Calculations on ordered In0.2Ga0.8As (space group #119) with evGW@r2SCAN yield a calculated minimum direct energy gap of 1.259 eV. As measured, In0.2Ga0.8As (alloy, F-43m) has a band gap of 1.13 eV (film, 300 K, direct; epitaxial single crystal on (100) GaAs, n = 1e17-1e18 cm-3, electroreflectance).
With v2-sregTM, we obtain for LISe (space group #166) a calculated minimum direct energy gap of 1.417 eV. When LiInSe2 (Pna21) is measured, the band gap is 2.86 eV.
With r2SCAN, we obtain for Mg2Zn3Se4Te (space group R3m) a calculated minimum direct energy gap of 1.126 eV.
Calculations on BaSrCa2O2S2 (space group #156) with MVS yield a calculated minimum direct energy gap of 4.104 eV.
Calculations on MgZn3Hg2S5Se (space group #8) with r2SCAN yield a calculated minimum direct energy gap of 1.092 eV.
With B3PW91, we obtain for CsKAg2O4 (space group #5) (biaxially strained by -3% in the (001) plane) a calculated minimum direct energy gap of 3.328 eV.
With PBEsol+D3(BJ), we obtain for ordered Ge0.5Si0.5C (space group #115) a calculated minimum direct energy gap of 1.760 eV.
With TASK, we obtain for AcScF6 (space group #166) (pressure: 8 GPa) a calculated minimum direct energy gap of 8.417 eV.
Calculations on AgCuGa2Se4 (space group #121) with HSE06 yield a calculated minimum direct energy gap of 0.826 eV.
Calculations on Ca2Si (space group Fm-3m) (+4.5% uniaxial strain along [001], other dimensions held) with PBEsol yield a calculated minimum direct energy gap of 0.356 eV. As measured, unstrained Ca2Si (Pnma) has a band gap of 0.9 eV (298 K).
With PBEsol, we obtain for LaTi2TaO8 (space group I-4m2) a calculated minimum direct energy gap of 2.713 eV.
With HSE03, we obtain for ZrSi2C3 (space group Pmm2) a calculated minimum direct energy gap of 1.372 eV.
Calculations on hexagonal boron nitride (+0.75% [1-100] uniaxial strain) with HSE06 yield a calculated minimum direct energy gap of 5.989 eV. In experiments on BN (hexagonal layered, P63/mmc), the smallest direct gap is 6.36 eV (film, 300 K, photocurrent excitation spectroscopy).
Calculations on Si4C3Ge (space group I-42m) (-0.8% uniaxial strain along [001]) with PBEsol (remark: doubtful: the gap is so narrow that the bands may be crossed or inverted) yield a calculated minimum direct energy gap of 0.059 eV.
With HISS, we obtain for MgGaAlSeSTe2 (space group #1) a calculated minimum direct energy gap of 3.167 eV.
With r2SCAN-L, we obtain for ordered Sr0.5Ca0.5O (space group #123) (pressure: 2 GPa) a calculated minimum direct energy gap of 3.505 eV.
Calculations on MgZrSe2 (space group #194) with evGW0@r2SCAN yield a calculated minimum direct energy gap of 1.302 eV.
Calculations on silicon phosphide (space group #160) with HSE06+D3(BJ) yield a calculated minimum direct energy gap of 2.706 eV. As measured, SiP (Cmc21) has a band gap of 1.71 eV.
Calculations on CsBi2F7 (space group #65) (+1.5% strain along [001], no Poisson relaxation) with r2SCAN yield a calculated minimum direct energy gap of 4.126 eV.
Calculations on bcc sulphur hexafluoride (space group #229) with rVV10 yield a calculated minimum direct energy gap of 5.402 eV.
With HSEsol, we obtain for scandium vanadate (space group #13) a calculated minimum direct energy gap of 3.513 eV. When ScVO4 (I41/amd) is measured, the optical gap is 3.49 eV (77 K, lowest band of the luminescence excitation spectrum).
With LC-ωPBE+SOC, we obtain for chalcopyrite magnesium germanium phosphide (+2.25% [100]/[001] shear strain) a calculated minimum direct energy gap of 6.279 eV, an energy difference ΔE with respect to the unstrained lattice of 1.962 meV/atom and a τ of 1.319 GPa. As measured, unstrained MgGeP2 (sphalerite, F-43m) has a band gap of 2.0 eV.
Calculations on yttrium orthoaluminate (space group #167) with r2SCAN yield a calculated minimum direct energy gap of 5.712 eV.
With HSE06, we obtain for HfTiSnO6 (space group #149) a calculated minimum direct energy gap of 4.122 eV.